DFT results

NbWV2O8 [P2/m] (+2% uniaxial strain along [100], other dimensions held) was studied in revPBE, where its net spin moment equals 0.35 μB/atom.

Hf3TiN4 [Pm-3m] was studied in PET-OMat-S (machine-learned potential), where its atomic volume equals 11.2 Å^3/atom.

PbSnSeTe [P4/mmm] was studied in DFT-PBEsol, where its lattice parameter a equals 4.405 angstrom, its length of lattice vector c equals 6.197 angstrom, its ρ_calc equals 7.354 g/cm3, its mean nearest-neighbour (NN) spacing equals 3.099 angstrom, its shortest Sn nearest-neighbour distance equals 3.099 angstrom and its longest Sn–neighbour distance in the first coordination sphere equals 3.115 angstrom.

Sn2BiNbO6 [P4/mmm] was studied in vdW-DF-C09, where its near-Fermi-level density of states (DOS, window half-width ≈ 0.2 eV) equals 0.222 states/eV per atom.

Within PET-OMat-S (machine-learned potential), MoBC [P-6m2] is found to have a lowest optical phonon frequency at Γ (imaginary shown as negative) of -137.4 cm^-1.

Te [Pm-3m] was studied in PBE+D3 (remark: doubtful), where its energy relative to the P3121 phase equals 23.81 meV per atom.

Ag2PdP2O7 [C2/c] (+2% biaxial strain in the (010) plane) was studied in SCAN, where its computed Eg^dir equals 1.614 eV.

NaCl-type WN was studied in PW91, where its formation energy equals 0.28 eV atom⁻¹. In the lab, WN (δ, WC-type, P-6m2) shows a formation enthalpy of -24.5 kJ/mol (298 K).

InGaAl2O6 [R3] (+0.5% biaxial strain in the (0001) plane) was studied in DFT-PBE, where its computed bandgap energy equals 2.81 eV.

Within HSE03, LaSb2FeO6 [R3] is found to have a computed bandgap energy of 2.30 eV.

Mn2SnS4 [Cmmm] was studied in DFT-PBEsol, where its computed bandgap energy equals 0.00 eV.

Sc2O3 [R-3c] was studied in PET-MAD-S 1.6 (machine-learned potential), where its atomic volume equals 11.7 Å^3/atom. Measurements on Sc2O3 (Ia-3) find a volume of 11.96 Å³/atom (diffraction).

SiO2 [P6222] (+2% biaxial strain in the (0001) plane, other dimensions held) was studied in DFT-PBE, where its strain-induced change in total energy equals 9.151 meV per atom and its average in-plane stress (σxx + σyy)/2 (tensile > 0) equals 5.427 GPa.

Within rev-vdW-DF2, Sn2OF2 [C2/m] (-0.75% uniaxial strain along [001]) is found to have a lattice parameter a of 9.248 angstrom, a b lattice parameter of 7.919 angstrom, a length of lattice vector c of 5.141 angstrom, a ρ_calc of 5.192 g/cm3, a mean nearest-neighbour (NN) spacing of 2.135 angstrom and a shortest O nearest-neighbour distance of 2.078 angstrom. Experimentally, Sn2OF2 (C2/m) has a = 9.296, b = 8.076, c = 5.074 Å (diffraction structure determination, on the paper's own axes). Experimentally, unstrained Sn2OF2 (C2/m) has a density of 5.11 g/cm³ (single crystal, measured density).

Na3YCl6 [R-3] was studied in DFT-PBEsol, where its computed Eg^dir equals 5.380 eV.

Within DFT-PBEsol, AgCrZrS4 [P2/m] is found to have an atomic volume of 19.4 Å^3/atom.

HfZr2SnO8 [Amm2] was studied in DFT-PBEsol, where its ρ_calc equals 7.556 g/cm3, its mean nearest-neighbour (NN) spacing equals 2.046 angstrom, its lattice parameter a equals 3.557 angstrom, its b lattice parameter equals 7.177 angstrom, its length of lattice vector c equals 10.46 angstrom and its average nearest-neighbor distance at the 4-coordinate Sn site equals 2.047 angstrom.

Within DFT-PBEsol, La3Ti2N3O4 [I-4m2] (-1.5% biaxial strain in the (001) plane) is found to have a conduction-band effective mass of 0.41 m_0.

Within GFN1-xTB (tight binding), InGa2P3 [P3m1] (-1.2% biaxial strain in the (11-20) plane) (remark: without LO-TO splitting) is found to have an ω_max(Γ) of 368 cm^-1.

SnSSe [Cm] (-2% biaxial strain in the (001) plane) was studied in PBE+D3(BJ), where its conduction-band effective mass equals 0.30 m_0.

Sb4SeS [P-3m1] was studied in PBE+D3 (remark: doubtful: it includes the strain energy of another functional's geometry), where its formation energy equals -0.10 eV atom⁻¹.

HfTi3O8 [Cm] (+2% biaxial strain in the (100) plane) was studied in GFN1-xTB (tight binding) (remark: doubtful), where its harmonic average of the effective mass of holes over crystal directions equals 3.048 m_0.

Al3As2Sb [P3m1] (+0.5% biaxial strain in the (10-10) plane) was studied in PET-OMat-S (machine-learned potential), where its lowest optical phonon frequency at Γ (imaginary shown as negative) equals 51.76 cm^-1.

NiAgCu2 [R3m] was studied in DFT-PBEsol, where its formation energy equals 0.14 eV atom⁻¹.